Computed values

* Au₂Nb₃ [I4/mmm, tetragonal], As dopant on an Au site, 1 of 10 replaced: HSEsol density of states N(E) averaged over approximately E_F ± 0.4 eV 0.438 states/eV per atom
* PbSi2C3 [P3m1], B substituting for C (site 4 of 6), 16.7% B: r2SCAN lattice constant a 3.304 Å, cell length c 16.78 Å, mean dopant-site bond length (CN = 4) 2.045 Å, ΔV_atom/V_atom 3.371 %
* IrPt₂Ti [P4/mmm, tetragonal], neutral missing Ir atom, 32-atom simulation cell: r2SCAN density of states N(E) averaged over approximately E_F ± 0.4 eV 0.467 states/eV per atom
* ClHgTe [P-1, triclinic], 2D sheet, N = 2 layers: HSE06+D3 calculated energy band gap 1.69 eV
* KBiSeTe [R3m]: HSE06 average volume per atom 33.7 Å³/atom
* CFeLa₂Zn [P4/mmm, tetragonal], In dopant on a Zn site, 1 of 6 replaced: PBEsol (remark: doubtful) lattice constant a 5.284 Å, cell length c 3.658 Å, mean dopant-site bond length (CN = 8) 3.273 Å, ΔV_atom/V_atom 1.345 %
* ScPd5As [P4/mmm], Al substituting for As, 1 in 4: PBEsol density of states N(E) averaged over approximately E_F ± 0.4 eV 0.192 states/eV per atom
* Np2Se5 [P42/nmc]: PBEsol lattice constant a 5.396 Å, cell length c 10.31 Å, density 9.608 g cm⁻³, nearest-neighbor distance averaged over all atoms 2.735 Å, min. internuclear distance 2.622 Å [measured: a = 5.449, c = 10.643 Å (100 K, diffraction)]
* Ga₂In₃P₃Sb₂ [Cm, monoclinic]: r2SCAN average volume per atom 26.7 Å³/atom
* CuGa₃Pd₄Y₂ [P-4m2, tetragonal]: HISS density of states N(E) averaged over approximately E_F ± 0.4 eV 0.413 states/eV per atom
* Cr₅MgSe₈ [I-4m2, tetragonal], Mo dopant on a Cr site (4-fold site), 1 of 10 replaced: PBEsol+DMFT highest long-lived on-site d-electron moment in the paramagnetic (PM) phase 4.503 μB, largest instantaneous d-shell magnetic moment 4.565 μB
* Mg₂S₄SeZn₃(100) [I-4m2, tetragonal], film 5.8 angstroms in thickness: PBEsol surface formation energy 0.56 J/m²
* CaNb2O6 [C2/m]: HSE06 formation enthalpy -3.03 eV/atom [measured: CaNb2O6 (Pbcn): formation enthalpy -2664 kJ/mol (powder, 298.15 K)]
* CuGePSe [R3m, rhombohedral], Bi dopant on a Se site, 1 of 13 replaced: r2SCAN density of states N(E) averaged over approximately E_F ± 0.4 eV 0.220 states/eV per atom
* Mg₂NaP₂Rb [P4mm, tetragonal], neutral missing Rb atom, relative to the pure elements, supercell of 24 atoms: LDA (remark: doubtful: it includes the strain energy of another functional's geometry) energy of formation 2.51 eV
* Zr2Nb2C3 [C2/m]: r2SCAN density of states N(E) averaged over approximately E_F ± 0.2 eV 0.300 states/eV per atom
* Mn3Fe [I4/mmm], (100) surface, 3.5 Å film: PBEsol (remark: doubtful) nearest-neighbor distance averaged over all atoms 2.386 Å, film thickness t from the outermost nuclear positions 4.344 Å, min. internuclear distance 2.337 Å
* Cs3IrF6 [C2/m], (010) surface, 12.8 Å film: HSE06 ionization energy 4.68 eV
* PbTe₂(010) [Pnnm, orthorhombic], film 11.8 angstroms in thickness: MACE-MPA-0 (machine-learned potential) surface formation energy 0.13 J/m²
* La3In2Ge, (10-10) film, about 9 Å thick (on the ordered crystal's own axes): MS-PBEl workfunction 2.94 eV
* AsPd₃Se(001) [C2/m, monoclinic], film 19.2 angstroms in thickness: PBEsol surface formation energy 0.58 J/m²
* Ca₂S₄Si [Fddd, orthorhombic], Y dopant on a Ca site, 1 of 8 replaced: PBEsol ΔE_sub 0.90 eV
* PScSr, (100) surface slab, ca. 10 Å thick, in the ordered crystal's own setting, outermost Sc sites occupied by Y: optB88-vdW workfunction 3.02 eV
* LaYSc6 [P-6m2], neutral La-on-Sc antisite (site 2 of 2), 24-atom cell, from the pure elements: MS0 (remark: doubtful: it includes the strain energy of another functional's geometry) energy of formation 0.04 eV